Computed values

Task: estimate the BEEF-vdW result for magnetite (Fe₃O₄).
Answer: aggregate shear modulus 52.3 GPa, polycrystalline Young's modulus E 142 GPa, effective isotropic Poisson ratio 0.354, elastic constant C11 222 GPa, elastic constant C12 132 GPa and elastic constant C13 132 GPa
In the lab, it shows a shear modulus of 60.3 GPa (magnetite, inverse spinel, single crystal, Voigt-Reuss-Hill average from single-crystal constants, GHz ultrasonic interferometry), a Young's modulus of 230 GPa (cubic, polycrystal, 293 K), a Poisson's ratio of 0.263 (cubic, polycrystal, 293 K, isotropic average from single-crystal data), a C11 of 270 GPa (magnetite, spinel, single crystal, 298 K) and a C12 of 104 GPa (magnetite, spinel, single crystal, 298 K).

Q: What does RPBE give for cubic spinel CdCr₂O₄ (remark: the highest polar mode's)?
A: The zone-center TO phonon frequency is 539 cm^-1.

Q: What does LAK give for Cs2CdGe3Se8 (space group P212121)?
A: The average volume per atom is 34 A^3/atom.
In experiments on it, the volume is 31.10 Å³/atom (293 K, diffraction).

Q: What does optB86b-vdW give for rhombohedral B₄C?
A: The ΔH_f is 0.0 eV per atom.
In experiments on it, the formation enthalpy is -72 kJ/mol, or -0.149 eV/atom (rhombohedral, 298 K).

Task: estimate the PBE+D3 result for Nb₂AlC MAX phase (space group #194).
Answer: elastic constant C33 314 GPa, elastic constant C44 153 GPa and elastic constant C66 115 GPa

Task: estimate the r2SCAN+D3 result for rock-salt EuTe (space group #225) (remark: the same as without the splitting, since it is a metal in r²SCAN+D3).
Answer: highest zone-centre mode frequency (LO/TO splitting included) 115 cm^-1
Experiment gives EuTe (phase not stated) a zone-centre LO phonon of 145 cm⁻¹ (1.8 K, resonant Raman scattering).

Task: estimate the LAK result for Ta3N5 (space group Cmcm) (on the r2SCAN structure).
Answer: theoretical minimum direct band gap 2.09 eV

Q: What does r2SCAN with independent particles and HSE06's gap, where absorption reaches 1 per μm give for K₃B₆O₁₀Br (space group #160) (at the r²SCAN equilibrium geometry)?
A: The theoretical optical energy gap is 6.72 eV.